How well do first-principles methods describe bct In?

Lattice constant a. Calculations give 3.396 Å with BLYP, 3.432 Å with vdW-DF2, 3.347 Å with B3LYP, 3.313 Å with DFT-HSE06, 3.194 Å with vdW-DF3-opt2, 3.296 Å with PBE0, 3.807 Å with DFT-PBEsol, 3.462 Å with DFT-PBE, 3.165 Å with DFT (LDA), 3.157 Å with SCAN, 3.171 Å with revTPSS, 3.308 Å with LAK, 3.259 Å with HSEsol and 3.286 Å with DFT-r2SCAN. Experiment gives 3.25 Å (tetragonal).

Bulk modulus. Calculations give 36 GPa with r2SCAN, Reuss's bound at 300 K, 34.3 GPa with rVV10, 35.35 GPa with DFT-PBE, 43.6 GPa with AM05, 30.92 GPa with optB88-vdW, 48.5 GPa with DFT (LDA), 38.6 GPa with vdW-DF3-opt2, 43.5 GPa with vdW-DF-cx, 44.58 GPa with DFT-PBEsol, 42.69 GPa with WC, 39.02 GPa with PBE+D3, 41.7 GPa with DFT-r2SCAN, 41.3 GPa with SCAN and 37.7 GPa with rev-vdW-DF2. In the lab it is 41.1 GPa (fct), 39.1 GPa (piston-cylinder compression), 42 GPa and 39.23 GPa (298 K).

Lattice constant c. Calculations give 4.844 Å with DFT-r2SCAN, 4.999 Å with revPBE, 4.849 Å with r2SCANh, 5.221 Å with vdW-DF3-opt2, 5.024 Å with optB88-vdW, 5.231 Å with rev-vdW-DF2, 5.374 Å with BLYP, 4.876 Å with PBE0, 4.844 Å with r2SCAN0, 4.908 Å with DFT (LDA), 3.559 Å with DFT-PBEsol, 4.591 Å with DFT-PBE, 4.852 Å with DFT-HSE06 and 4.994 Å with revTPSS. Measurements give 4.947 Å (In type, tI2, 298 K), 4.947 Å (bct, 293 K) and 4.942 Å (diffraction).